Calculated properties

r2SCAN meta-GGA gives orthorhombic Cs2AuAs (Cmcm, orthorhombic) (+0.75% (001) biaxial strain) an a-axis length of 11.22 Å, a length of lattice vector b of 7.877 Å, a length of lattice vector c of 6.745 Å, a D_calc of 5.992 g/cm^3, a mean nearest-neighbor separation of 3.105 Å and a shortest Au–X distance (X in the first shell) of 2.504 Å.

r2SCAN meta-GGA predicts that tetragonal MgIrGa (I4mm, tetragonal) (+2% (001) biaxial strain) has an a-axis length of 3.227 Å, a length of lattice vector c of 8.844 Å, a D_calc of 10.32 g/cm^3, a mean nearest-neighbor separation of 2.659 Å, a shortest Ga–X distance (X in the first shell) of 2.614 Å and a lattice strain perpendicular to the (001) planes of -2.514 %.

r2SCAN meta-GGA gives HfPt2O6 (P-31m) an a-axis length of 5.193 Å, a length of lattice vector c of 4.378 Å, a D_calc of 10.80 g/cm^3 and a mean nearest-neighbor separation of 2.023 Å.

r2SCAN meta-GGA predicts that trigonal CaLaPd2As2 (P-3m1, trigonal) has an a-axis length of 4.313 Å, a length of lattice vector c of 8.151 Å, a D_calc of 6.851 g/cm^3, a mean nearest-neighbor separation of 2.724 Å, a shortest As–X distance (X in the first shell) of 2.492 Å and a largest As–ligand distance in the first coordination shell of 2.492 Å.

r2SCAN meta-GGA gives tetragonal BaSe3 (P-421m, tetragonal) (under an applied pressure of 1 GPa) an a-axis length of 7.296 Å, a length of lattice vector c of 4.232 Å, a D_calc of 5.517 g/cm^3, a mean nearest-neighbor separation of 2.621 Å, a shortest Ba–X distance (X in the first shell) of 3.349 Å and a largest Ba–ligand distance in the first coordination shell of 4.232 Å. Measurements on BaSe3 (BaS3 type, P-421m) at ambient pressure find a density of 5.52 g/cm³ (X-ray powder diffraction). Measurements on BaSe3 (P-421m) at ambient pressure find a = 7.287, c = 4.252 Å (single crystal, single-crystal X-ray diffraction).

r2SCAN meta-GGA gives tetragonal Mg3Cu2In (P4/mmm, tetragonal) (-0.75% (001) biaxial strain) (remark: doubtful: the k-mesh, or the interpolation on it, may be too coarse) an a-axis length of 3.075 Å, a length of lattice vector c of 11.12 Å, a largest In–ligand distance in the first coordination shell of 3.216 Å and a lattice strain perpendicular to the (001) planes of 0.529 %.

DFT (PBEsol) gives tetragonal Hf2SiP3 (P-4m2, tetragonal) an a-axis length of 3.472 Å, a length of lattice vector c of 7.941 Å, a D_calc of 8.292 g/cm^3 and a mean nearest-neighbor separation of 2.578 Å.

r2SCAN meta-GGA gives ilmenite-type MgGeO3 (R-3, rhombohedral) an a-axis length of 4.945 Å, a length of lattice vector c of 13.73 Å, a D_calc of 4.967 g/cm^3, a mean nearest-neighbor separation of 1.897 Å and an average bond length from Ge to its 6 closest atoms of 1.909 Å. Experimentally, it has a = 4.937, c = 13.741 Å (298 K, X-ray powder diffraction) and a density of 4.97 g/cm³ (ilmenite).

HSE06 hybrid DFT gives Sr2Ag2PAs (P-6m2) (at 4 GPa) an a-axis length of 4.423 Å, a length of lattice vector c of 8.035 Å, a D_calc of 6.060 g/cm^3, a mean nearest-neighbor separation of 2.780 Å, a shortest Sr–X distance (X in the first shell) of 3.232 Å and a largest Sr–ligand distance in the first coordination shell of 3.267 Å.

HSE06+D3 predicts that H3SBr (R3m) (-3% uniaxial strain along [1-100]) has an a-axis length of 5.371 Å, a length of lattice vector c of 9.403 Å, a D_calc of 2.400 g/cm^3, a mean nearest-neighbor separation of 1.550 Å, a shortest H–X distance (X in the first shell) of 1.382 Å and a largest H–ligand distance in the first coordination shell of 1.386 Å.

r2SCAN meta-GGA gives tetragonal Cu2ZnI4 (I-42m, tetragonal) an a-axis length of 6.071 Å, a length of lattice vector c of 11.91 Å, a D_calc of 5.295 g/cm^3 and a mean nearest-neighbor separation of 2.616 Å.

HSE06 hybrid DFT predicts that orthorhombic AlB2P2As (Imm2, orthorhombic) (+1% (100) biaxial strain) has an a-axis length of 3.402 Å, a length of lattice vector b of 3.471 Å, a length of lattice vector c of 15.38 Å, a D_calc of 3.393 g/cm^3, a mean nearest-neighbor separation of 2.087 Å and a shortest P–X distance (X in the first shell) of 2.024 Å.

r2SCAN meta-GGA gives CuPt-ordered GaAlAs2 (+0.75% (0001) biaxial strain) an a-axis length of 4.042 Å, a length of lattice vector c of 19.58 Å, a D_calc of 4.434 g/cm^3, a mean nearest-neighbor separation of 2.459 Å, a shortest As–X distance (X in the first shell) of 2.459 Å and a largest As–ligand distance in the first coordination shell of 2.472 Å.

r2SCAN meta-GGA predicts that rhombohedral In3GaAlSb5 (R3m, rhombohedral) has an a-axis length of 4.523 Å, a length of lattice vector c of 55.46 Å, a D_calc of 5.324 g/cm^3, a mean nearest-neighbor separation of 2.732 Å, a shortest Sb–X distance (X in the first shell) of 2.658 Å and a largest Sb–ligand distance in the first coordination shell of 2.841 Å.

r2SCAN meta-GGA predicts that monoclinic Ca3Ga2P4 (C2/c, monoclinic) has an a-axis length of 12.62 Å, a length of lattice vector b of 9.852 Å, a length of lattice vector c of 6.453 Å, a D_calc of 3.176 g/cm^3, a mean nearest-neighbor separation of 2.529 Å and a β (conventional cell) of 91.01 °. Experiment gives Ca3Ga2P4 (C2/c) a density of 3.174 g/cm³ (monoclinic, single crystal, 200 K, X-ray density).

r2SCAN meta-GGA gives rhombohedral Ti2V2W3 (R-3m, rhombohedral) an a-axis length of 4.431 Å, a length of lattice vector c of 18.81 Å, a D_calc of 11.67 g/cm^3 and a mean nearest-neighbor separation of 2.629 Å.

HSE06 hybrid DFT predicts that tetragonal La2FeAlO6 (I4/m, tetragonal) (+1.5% (001) biaxial strain) (remark: not the ground state) has an a-axis length of 5.511 Å, a length of lattice vector c of 7.674 Å, a D_calc of 6.505 g/cm^3, a mean nearest-neighbor separation of 2.028 Å, a shortest Fe–X distance (X in the first shell) of 1.964 Å and a largest Fe–ligand distance in the first coordination shell of 2.034 Å.

DFT (PBEsol) predicts that scheelite-type SrZnF4 has an a-axis length of 5.431 Å, a length of lattice vector c of 11.62 Å, a D_calc of 4.436 g/cm^3 and a mean nearest-neighbor separation of 2.012 Å. In the lab, it shows a = 5.448, c = 11.657 Å (diffraction).

r2SCAN meta-GGA predicts that orthorhombic TiV3 (Cmcm, orthorhombic) has an a-axis length of 6.175 Å, a length of lattice vector b of 8.724 Å, a length of lattice vector c of 4.227 Å, a D_calc of 5.854 g/cm^3 and a mean nearest-neighbor separation of 2.562 Å.

r2SCAN meta-GGA gives Mg2CdZn3O6 (P3m1) an a-axis length of 3.050 Å, a length of lattice vector c of 15.05 Å, a D_calc of 6.205 g/cm^3, a mean nearest-neighbor separation of 2.140 Å, a shortest Zn–X distance (X in the first shell) of 2.127 Å and a largest Zn–ligand distance in the first coordination shell of 2.154 Å.

r2SCAN meta-GGA gives β-Sn (I41/amd, tetragonal) (-2% (110) biaxial strain) an a-axis length of 5.851 Å, a length of lattice vector c of 3.142 Å, a D_calc of 7.335 g/cm^3, a mean nearest-neighbor separation of 3.029 Å, a shortest Sn–X distance (X in the first shell) of 3.029 Å and a largest Sn–ligand distance in the first coordination shell of 3.142 Å. In the lab, unstrained Sn (bct, I41/amd) shows a = 5.83, c = 3.18 Å (293 K). In the lab, unstrained Sn (white, I41/amd) shows a density of 7298 kg/m³ (293 K).

HSE06 hybrid DFT gives RbBrF6 (R-3m) an a-axis length of 7.900 Å, a length of lattice vector c of 7.802 Å, a D_calc of 3.300 g/cm^3, a mean nearest-neighbor separation of 2.011 Å, a shortest F–X distance (X in the first shell) of 1.860 Å and a largest F–ligand distance in the first coordination shell of 1.860 Å.

r2SCAN meta-GGA predicts that HfNiCuIn (F-43m) has an a-axis length of 6.284 Å, a D_calc of 11.12 g/cm^3 and a mean nearest-neighbor separation of 2.721 Å.

HSE06+D3 predicts that monoclinic Mo2SSe2Te (Pm, monoclinic) (+2% (001) biaxial strain) has an a-axis length of 5.788 Å, a length of lattice vector b of 3.350 Å, a length of lattice vector c of 6.816 Å, a D_calc of 6.626 g/cm^3, a mean nearest-neighbor separation of 2.492 Å and a shortest Se–X distance (X in the first shell) of 2.518 Å.